Calculated properties

Compound	Space group	Case	expt.	Method	Remark	V/N [Å^3/atom]
monoclinic Co₂AgCu₂	C2/m	+2% uniaxial deformation along [001]	-	GGA-PBEsol	-	12.2
Cs2AgSbI6	P4/mmm	at 6 GPa	-	WC	-	35.0
AlGa	Pnma	-	-	GGA-PBEsol	-	17.7
hexagonal Hf₃Ru₃BiAsP	P-6	-	-	GGA-PBEsol	-	16.7
beta-MnO₂	-	+1.5% uniaxial deformation along [110]	unstrained MnO2 (P42/mnm): volume = 9.26 Å³/atom (diffraction)	PET-OMat-S (machine-learned potential)	-	9.9
tetragonal LaAlO₃	I4/mcm	P = 9 GPa	LaAlO3 (Pm-3m) at ambient pressure: volume = 11.08 Å³/atom (diffraction)	LDA	-	10.1
stishovite (SiO₂)	P4₂/mnm	-	volume = 7.77 Å³/atom (diffraction)	AM05	-	7.9
trigonal Na₂BaMgPNO₈	P3	+3.6% uniaxial deformation along [11-20]	-	GGA-PBE	-	12.4
monoclinic Sc₂GeSiO₇	Cm	-	-	MACE-MPA-0 (machine-learned potential)	-	12.3
triclinic AgCd₂AlTe₄	P1	-	-	GGA-PBEsol	-	32.1
SrAg2Sn2	I4/mmm	-	volume = 25.58 Å³/atom (diffraction)	revPBE	-	27.4
Cu2InScO4	P-31m	-	-	CHGNet 0.3.0+D3(BJ) (machine-learned potential)	-	13.2
cubic Ni₃HgC	Pm-3m	-	-	MACE-MPA-0 (machine-learned potential)	-	11.5
CdZnTe2	P3m1	-	-	PBEsol+D3	-	29.9
hexagonal close-packed Cd	-	-2% biaxial strain parallel to (0001)	unstrained Cd (P63/mmc): volume = 21.59 Å³/atom (diffraction)	AM05	-	20.2
monoclinic Ga₄S₃Te₃	C2/m	P = 3 GPa	-	r²SCAN+D3(BJ)	-	22.0
tetragonal Ba₃HfPb₂O₉	P4/mmm	-	-	r²SCAN	-	15.3
monoclinic W₃MoTeSe₇	Pm	-3% biaxial strain parallel to (001)	-	GFN1-xTB (tight binding)	doubtful: it relaxed to a cell whose proportions differ from the given one's by over 8%	18.8
LuTlSe2	R-3m	-	-	PET-OMat-S (machine-learned potential)	-	28.5
L11 NiCu	R-3m	P = 3 GPa	-	EAM (force field)	-	11.2
Cd3HgS4	P3m1	-	-	r²SCAN	-	25.6
Fe7Co4Ni3	P4/mmm	-1.5% uniaxial strain along [001]	-	EAM (force field)	-	11.4
α-Sn	-	-	volume = 34.19 Å³/atom (diffraction)	SCAN	-	34.9
InGa2PAs2	Imm2	-3% biaxial strain in the (001) plane	-	PET-OMAD-S+D3(BJ) (machine-learned potential)	-	22.2
GeSi2N4	P21/m	-	-	GGA-PBE	-	11.4
orthorhombic InAlN₂	Pna2₁	-1% uniaxial deformation along [010]	-	GGA-PBE	-	13.0
δ-WN	-	-	volume = 10.23 Å³/atom (diffraction)	GGA-PBE	-	10.4
cubic In₂AuBi	F-43m	-	-	PET-MAD-S 1.6 (machine-learned potential)	-	25.2
rhombohedral TlSbO₃	R-3	-	TlSbO3 (P6322): volume = 17.40 Å³/atom (diffraction)	GGA-PBE	doubtful	21.0
Mg3Sb2P4	P-43m	+1.2% biaxial strain in the (001) plane	-	GGA-PBEsol	-	25.5
hexagonal GdCuSn	P6₃mc	-	-	PET-OMat-S (machine-learned potential)	-	22.2
Mo2SSe2Te	P3m1	-	-	PET-MAD-S 1.6+D3(BJ) (machine-learned potential)	-	21.0